- NbNO (I41md): HSE06@PBE theoretical Eg 2.47 eV; vs measured: NbNO (P21/c): band gap 2.1 eV (film)
- ferruccite (NaBF4), (001) slab, 10.3 Å thick: DFT (PBE) theoretical Eg 7.90 eV
- β-Ge3N4: TPSS theoretical Eg 2.21 eV
- (11-20)-oriented AlGaNP surface (R3m, no. 160), 3.5 Å thick: WC theoretical Eg 2.40 eV
- (11-20)-oriented Cd2SeTe surface (P3m1, no. 156), 9.1 Å thick: HSEsol theoretical Eg 2.20 eV
- InAlPAs (Pm, no. 6): PBE0 theoretical Eg 2.63 eV
- t-ZrO2: HSE06@PBE theoretical Eg 6.10 eV; vs measured: band gap 5.8 eV (tetragonal)
- GaN, (110) film, about 11 Å thick, with B for the outermost Ga: PBE0@PBE theoretical Eg 3.32 eV